| crystal | symmetry | functional | remark | formation energy [eV/atom] | experiment |
|---|---|---|---|---|---|
| Cs2SnI6 | Fm-3m | PBEsol | - | -0.9 | - |
| HoAu2 | I4/mmm | rVV10 | - | -0.9 | - |
| alpha-La$_{2}$S$_{3}$ | - | optB86b-vdW | - | -2.3 | formation enthalpy = -1184.1 kJ/mol (rhomb, 298 K) |
| CsSmCdSe$_{3}$ | Cmcm, no. 63 | PBE | - | -1.4 | - |
| BaAl$_{4}$Se$_{7}$ | Pc, no. 7 | MS2 | - | -1.2 | - |
| demicheleite-(I) (BiSI) | Pnma, no. 62 | revPBE | it relaxed far from the starting structure | -0.4 | formation enthalpy = -116.3 kJ/mol (powder, 298 K, decomposition pressure measurements) |
| Zr5Pb3 | P63/mcm | LDA | - | -0.3 | formation enthalpy = -404 kJ/mol (give or take 0.032, by direct synthesis calorimetry) |
| C14 Laves phase HfMn$_{2}$ | - | BLYP | - | -0.2 | formation enthalpy = -61 kJ/mol (give or take 0.021, by direct synthesis calorimetry) |
| EuBiW$_{2}$O$_{9}$ | Pnma, no. 62 | RPBE | - | -2.0 | - |
| B2 HoRh | - | OFR2 | - | -0.9 | formation enthalpy = -174 kJ/mol, or -0.904 eV/atom (298 K, high temperature calorimetry) |
| WOCl4 | I4 | LDA | - | -1.4 | formation enthalpy = -671.11 kJ/mol (single crystal, 298.15 K, solution calorimetry) |
| Rb$_{2}$CuVS$_{4}$ | Fddd, no. 70 | PBE | - | -1.0 | - |